Compound	Symmetry	Case	expt.	Functional	Remark	Result
LiB	P6/mmm	-	-	r2SCAN+rVV10	-	net spin moment 0.00 μ_B/atom
TiTa2Ge2	P4/mbm	treated as non-magnetic	-	DFT (r2SCAN)	-	density 11.36 g/cc; cohesive energy 6.15 eV atom⁻¹; N(E_F) 0.262 per eV per atom
KMn5O10	P21/c	-	-	r2SCAN+U	-	density 3.33 g/cc; energy above the convex hull of competing phases 56 meV/atom
TlIrSe3	Cmcm	-	-	r2SCAN+rVV10	the crystal is unstable	energy release (−ΔE) on reactive uptake of O2 3.12 eV per molecule
AgLuTe2	P3m1	-	-	hybrid DFT (HSE06)	-	calculated minimum direct energy gap 2.46 eV
LuPaO4	P4/mmm	-	-	DFT (r2SCAN)	-	ΔE_f -3.98 eV atom⁻¹
BaCdGe	P63/mmc	-	-	DFT (r2SCAN)	-	compression modulus 40 GPa
NpPtB2	R-3m	-	-	DFT (PBE)	-	maximum magnetic moment on an individual atom 3.58 Bohr magnetons; J_s 0.66 T; absolute DOS spin polarization at E_F 83 %; energy gain of the FM state over the most stable alternative spin configuration 24 meV per magnetic atom
SiAsH5	Cmc21	-	-	hybrid DFT (HSE06)	-	calculated minimum direct energy gap 5.24 eV
ScMn6Ge6	Immm	-	ScMn6Ge6 (P6/mmm): ordered moment = 2.12 μB (for Mn, 1.5 K, neutron powder diffraction)	DFT (r2SCAN)	-	maximum magnetic moment on an individual atom 2.42 Bohr magnetons; J_s 0.82 T; absolute DOS spin polarization at E_F 14 %; energy gain of the FM state over the most stable alternative spin configuration 27 meV per magnetic atom
RbVF3	Pm-3m	-	-	DFT (r2SCAN)	-	density 4.40 g/cc; energy above the convex hull of competing phases -23 meV/atom; cohesive energy 4.71 eV atom⁻¹
NaCd4As3	P-3m1	-	-	DFT (r2SCAN)	-	shear elastic modulus 19 GPa; E-modulus 50 GPa